crystal	symmetry	case	functional	result	experiment
Li₂Ta₂CN₂	R3̄m	-	r²SCAN	net magnetization 0.00 μB per atom	-
Sb₆O₁₃	Imm2	-	r²SCANh	E_form -1.40 eV/atom	Sb6O13 (Fd-3m): formation enthalpy = -2805.8 kJ/mol (298 K)
KPbF₃	P2₁3	-	r²SCAN	E_form -2.67 eV/atom	-
Na₃CeCl₇	P6₃mc	no spin	r²SCAN+rVV10	E_form -2.17 eV/atom	-
Tl₅Hf₂F₁₃	P2/m	-	PBE	crystal density 6.16 g/cc; energy above the convex hull of competing phases 31 meV/atom; cohesive energy of the solid 4.68 eV/atom	-
BeMnSiO₄	I2₁2₁2₁	-	r²SCAN+U	computed smallest direct band-gap energy E_g,dir 3.73 eV	-
Hf₂W₂SiH₅	P4/nmm	compare: mixture	LDA against the same mixture	ΔE_LDA vs. competing-phase mixture 5 meV/atom	-
CoSc₇I₁₂	R3̄	-	r²SCAN+U+rVV10	mean atomic volume 32.3 Å3/atom	-
BiF3	Pm-3m	-	r²SCAN	E_form -2.50 eV/atom	BiF3 (phase not stated): formation enthalpy = -900 kJ/mol (298 K)
iron(II) oxide	I4₁/a	-	r²SCAN+U	net magnetization 0.00 μB per atom	-
LiY₂CuTe₄	R3m	-	HSE06	computed VBM–CBM gap 1.24 eV	-
RbTl3Te4	I422	-	r²SCAN+rVV10	mean atomic volume 34.4 Å3/atom	-
tavorite iron fluorosulfate	C2/c	transition: Néel	r²SCAN+U fit to orders, Monte Carlo	T_N (fit to magnetic configurations) 115 K	Néel temperature = 100 K (by magnetic susceptibility)
MnRuBr₅	C2/m	-	r²SCAN+U+rVV10	E_form -0.75 eV/atom	-
LaMnSn₂	P4/nmm	-	r²SCAN	mean atomic volume 26.7 Å3/atom	-
P₃BrCl₁₄	I4/m	-	r²SCAN+rVV10	net magnetization 0.00 μB per atom	-